Calculated properties

| crystal | symmetry | experiment | theory | mean atomic volume [Å^3/atom] |
|---|---|---|---|---|
| Ti6IrNi | Pm-3, no. 200 | - | MACE-MPA-0 (machine-learned potential) | 15.2 |
| Li3AgF4 | Pm-3m, no. 221 | - | optB88-vdW | 11.7 |
| CsCl-type caesium auride | Pm-3m, no. 221 | volume = 38.71 Å³/atom (diffraction) | r²SCAN | 39.2 |
| YGe3 | Cmcm, no. 63 | - | MACE-MPA-0 (machine-learned potential) | 21.1 |